First-principles data

- Al3NPAs (space group Imm2): r²SCAN a-axis length 3.676 Å, b-axis length 3.679 Å, lattice parameter c 15.15 Å, density 3.257 g/cc, average nearest-neighbour interatomic distance 2.183 Å, smallest first-neighbour distance of arsenic 2.379 Å
- rhombohedral LiSc2TaO6 (space group #146): HSE a-axis length 5.276 Å, lattice parameter c 14.40 Å, density 5.363 g/cc, average nearest-neighbour interatomic distance 1.989 Å, smallest first-neighbour distance of tantalum 1.922 Å, distance from Ta to its farthest first-shell neighbor 2.063 Å
- rhombohedral CoPt2Al4 (space group #166): r²SCAN a-axis length 4.169 Å, lattice parameter c 20.31 Å, density 9.075 g/cc, average nearest-neighbour interatomic distance 2.532 Å, smallest first-neighbour distance of cobalt 2.570 Å, distance from Co to its farthest first-shell neighbor 2.918 Å
- monoclinic LaFeCo2 (space group #12): r²SCAN a-axis length 7.070 Å, b-axis length 4.082 Å, lattice parameter c 5.612 Å, density 7.059 g/cc, average nearest-neighbour interatomic distance 2.505 Å, mean Fe–neighbor distance (6 nearest neighbors) 2.380 Å
- rhombohedral InGa3As2Sb2 (space group #160), biaxially strained by +1.5% in the (11-20) plane: r²SCAN a-axis length 4.287 Å, lattice parameter c 42.52 Å, density 5.345 g/cc, average nearest-neighbour interatomic distance 2.571 Å, smallest first-neighbour distance of arsenic 2.476 Å, distance from As to its farthest first-shell neighbor 2.594 Å
- Ti (space group P6/mmm), +2.4% uniaxial strain along [1-100]: r²SCAN a-axis length 4.641 Å, lattice parameter c 2.817 Å, density 4.614 g/cc, average nearest-neighbour interatomic distance 2.696 Å, smallest first-neighbour distance of titanium 2.636 Å, distance from Ti to its farthest first-shell neighbor 3.045 Å; vs measured: unstrained Ti (P6/mmm): a = 4.598 Å; unstrained Ti (P63/mmc): density = 4.5 g/cm³ (298 K)
- rhombohedral ZrNb2N3 (space group #155): r²SCAN a-axis length 5.253 Å, lattice parameter c 16.69 Å, density 7.970 g/cc, average nearest-neighbour interatomic distance 2.214 Å
- fluorite CaF2: r²SCAN a-axis length 5.451 Å, density 3.201 g/cc, average nearest-neighbour interatomic distance 2.361 Å, smallest first-neighbour distance of fluorine 2.361 Å, distance from F to its farthest first-shell neighbor 2.361 Å; vs measured: a = 5.46 Å (host lattice for dilute Eu2+ doping), density = 3.18 g/cm³ (CaF2 type)
- rhombohedral Ga3Al2N4P (space group #160): r²SCAN a-axis length 3.259 Å, lattice parameter c 40.74 Å, density 4.654 g/cc, average nearest-neighbour interatomic distance 1.957 Å
- SrMn2Bi2 (space group I4/mmm), at 0.5 GPa: r²SCAN a-axis length 4.391 Å, lattice parameter c 14.54 Å, density 7.290 g/cc, average nearest-neighbour interatomic distance 2.983 Å
- tetragonal BaMgAl (space group #139), [110] axis strained uniaxially by +2%: r²SCAN a-axis length 4.915 Å, lattice parameter c 16.09 Å, density 3.225 g/cc, average nearest-neighbour interatomic distance 3.153 Å, smallest first-neighbour distance of barium 3.661 Å, distance from Ba to its farthest first-shell neighbor 4.280 Å
- Bi2VSbO8 (space group I-4): r²SCAN a-axis length 5.244 Å, lattice parameter c 11.53 Å, density 7.524 g/cc, average nearest-neighbour interatomic distance 1.909 Å, smallest first-neighbour distance of bismuth 2.375 Å, distance from Bi to its farthest first-shell neighbor 2.547 Å